First-principles data

[HSE03] Ga2 Ge1 N4 Zn1 (I-42m, No. 121), (001)-plane biaxial strain: +4.5%: calculated E_g = 2.3 eV [expt.: unstrained Ga2 Ge1 N4 Zn1 (alloy, P63mc): band gap = 3.02 eV]
[PET-OMat-S (machine-learned potential)] Bi1 C2 Lu4 Sn1 (P-6m2, No. 187), fixed Lu4SnC2Sb cell (remark: without LO-TO splitting): highest phonon wavenumber at q = 0 (without LO–TO splitting) = 480 cm⁻¹
[HSE06] Hf1 Sc1 Sn1 (P4/nmm, No. 129): elastic constant C33 = 189.6 GPa, elastic constant C44 = 40.08 GPa, Voigt-Reuss-Hill Poisson ratio ν_VRH = 0.302, longitudinal wave velocity of the polycrystalline aggregate = 4.198 km s⁻¹, aggregate shear-wave velocity V_S = 2.236 km s⁻¹, Debye temperature from elastic constants = 260.0 K
[HSE06] Ba1 Mg1 O6 Sr1 W1 (F-43m, No. 216): volume per atom = 13 Å^3/atom
[PBEsol] In3Ga2P2Sb3 (R3m): ΔE_f = -0.1 eV per atom
[r2SCAN] Pd7 V1 (I4/mmm, No. 139), uniaxial ε_[110] = +2%, ε_⊥ = 0: near-Fermi-level density of states (DOS, window half-width ≈ 0.2 eV) = 0.878 states/eV per atom, strain-induced change in total energy = 5.260 meV per atom, uniaxial stress σ (positive in tension) = 5.576 GPa
[r2SCAN] LaScO3 (P21/m): ΔE_f = -3.8 eV per atom
[r²SCAN-L] TaRu2Cu (I-4m2): volume per atom = 14 Å^3/atom
[GFN1-xTB (tight binding)] Al5 As2 P2 Sb1 (I-4m2, No. 119): elastic constant C44 = 6.48 GPa, Voigt-Reuss-Hill Poisson ratio ν_VRH = 0.399, calculated Vickers hardness (empirical relation) = 2.271 GPa, longitudinal wave velocity of the polycrystalline aggregate = 5.041 km s⁻¹, aggregate shear-wave velocity V_S = 2.066 km s⁻¹, Debye temperature from elastic constants = 248.2 K
[SevenNet-l3i5 (machine-learned potential)] GdY3Ir6Ga2 (R3m): bulk modulus = 169 GPa
[PET-OMat-S (machine-learned potential)] TiPt2 (I4/mmm): lowest zone-center optical phonon frequency (negative if imaginary) = 89.09 cm⁻¹
[PBEsol] aluminium niobate (F-43m, No. 216): ΔE_f = -2.8 eV per atom